Computed values

Mg3Ni2In2 (space group R-3m), neutral Ni-on-Mg antisite (14-fold site), 28-atom cell | r2SCAN meta-GGA | DOS near E_F (about ±0.4 eV) 0.357 states/eV per atom
Pt8Ag(0001) surface (space group P-31m), film thickness 13.6 Å | rVV10 (remark: doubtful: it includes the strain energy of another functional's geometry) | γ_surf 1.53 J m-2
Rb2Au6SnSi (space group R3m) | SevenNet-0 (machine-learned potential) | cell volume per atom 26.6 Å3/atom
cubic perovskite SrFeO3 (space group Pm-3m), neutral Fe vacancy, 35-atom cell | r2SCAN meta-GGA | mean outward displacement of first-shell atoms from the defect site 0.195 Å | largest displacement of a host atom 0.198 Å
GaAl3N2As2 (space group Cmm2) | r2SCAN meta-GGA | DOS near E_F (about ±0.4 eV) 0.135 states/eV per atom
InAlS2(100) surface (space group C2), film thickness 10.0 Å | HSE06 hybrid DFT (remark: doubtful: it includes the strain energy of another functional's geometry) | γ_surf 0.03 J m-2
SrTl2O2 (space group R-3m) | rev-vdW-DF2 (remark: doubtful: it relaxed to a cell whose proportions differ from the given one's by over 8%) | Voigt–Reuss–Hill shear modulus 19.42 GPa | VRH Young's modulus 49.44 GPa | ν_H 0.273
HfRhAs (space group Pnma), B(i) (q = 0), 24-atom host supercell, chemical potentials taken from the elemental phases | mBEEF (remark: doubtful: it includes the strain energy of another functional's geometry) | defect formation enthalpy ΔH_f 2.51 eV
L12 Pd3Sn(311) surface (space group Pm-3m), film thickness 3.6 Å | EV93 | vacuum work function 4.13 eV
Ru4Ni(010) surface (space group Immm), film thickness 5.5 Å | HSE06 hybrid DFT | vacuum work function 4.94 eV
magnesium telluride(010) surface (space group Pmmn), film thickness 14.0 Å | HSE06 hybrid DFT | γ_surf 0.24 J m-2
Y8Ti (space group I4/mmm) | PET-MAD-S 1.6 (machine-learned potential) | elastic stiffness coefficient c44 22.38 GPa | ν_H 0.354 | polycrystalline longitudinal sound velocity 3.518 km/s | isotropic aggregate V_S 1.673 km/s | elastic-constant Debye temperature T_D 178.0 K
Ca2Mg5Y(100) surface (space group I4/mmm), film thickness 13.3 Å | DFT-LDA (remark: doubtful) | DOS near E_F (about ±0.2 eV) 0.708 states/eV per atom
arsenic triselenide (space group C2/m), Ir(As) (3-fold site), 1/12 substitution | r2SCAN+rVV10 | ΔE_sub 0.50 eV
CaZnIn(10-10) surface (space group P-62m), film thickness 12.6 Å | r2SCAN+rVV10 | vacuum work function 3.14 eV
Pt5Ag4(110) surface (space group I4/mmm), film thickness 12.0 Å | SG4 (remark: doubtful: it includes the strain energy of another functional's geometry) | γ_surf 1.60 J m-2
TiAl2(010) surface (space group Pmmn), film thickness 9.4 Å | DFT-LDA | DOS near E_F (about ±0.2 eV) 0.833 states/eV per atom
Sn2Si4C5Ge (space group P2), neutral C-on-Ge antisite, 48-atom cell, from the pure elements | r2SCAN+D3(BJ)-ATM | defect formation enthalpy ΔH_f -1.98 eV
LaSc2Rh9 (space group C2/m), Co(Rh) (12-fold site), 1/27 substitution | WC (remark: doubtful: it includes the strain energy of another functional's geometry) | ΔE_sub 0.42 eV
Ca2Ir4NiP3 (space group P-4m2), O(i) (q = 0), 30-atom host supercell | DFT (PBEsol) | DOS near E_F (about ±0.4 eV) 0.547 states/eV per atom
Pb4SnS5 (space group I4/m) | HISS | theoretical min. direct gap 0.678 eV
LaSc2Al2(100) surface (space group P4/mbm), film thickness 17.0 Å | HSE06 hybrid DFT (remark: doubtful: it includes the strain energy of another functional's geometry) | γ_surf 1.39 J m-2
Pd6AuZn2(010) surface (space group Fmmm), film thickness 10.9 Å | HSEsol | theoretical bandgap 0.00 eV
MgCd3Te4 (space group Amm2), Zn(Cd) (site 1 of 2), 1/12 substitution | HSE06 hybrid DFT | ΔE_sub 0.01 eV
Ga3Al2P5 (space group Imm2) | HSE06 hybrid DFT | formation energy from the elements -0.60 eV per atom
Ti3Cu (space group P4/mmm) | PET-OMat-S (machine-learned potential) | cell volume per atom 15.8 Å3/atom; vs experiment: volume = 15.53 Å³/atom (diffraction)
Ge2SeTe (space group Pmc2_1), two-dimensional crystal, 1L | DFT-LDA | EA 3.68 eV
B3P2Sb (space group Imm2), Ge(B) (next to 3 P and 1 Sb), 1/27 substitution | PET-MAD-S 1.6+D3(BJ) (machine-learned potential) | ΔE_sub 1.43 eV
BaAuGa2, film with its surfaces parallel to the (11-20) planes, ~9 Å thick, indexed on the ordered crystal's axes, outermost Ga replaced by Cd | DFT (PBEsol) | DOS near E_F (about ±0.2 eV) 0.648 states/eV per atom
CaRuO4 (space group I41), neutral O vacancy, 24-atom cell, from the pure elements | MACE-MPA-0 (machine-learned potential) | defect formation enthalpy ΔH_f 2.16 eV
YbIr, (110) film, about 12 Å thick | r2SCAN meta-GGA | theoretical bandgap 0.00 eV
ZnGeO3 (space group Ibam) | mBJ | theoretical bandgap 4.59 eV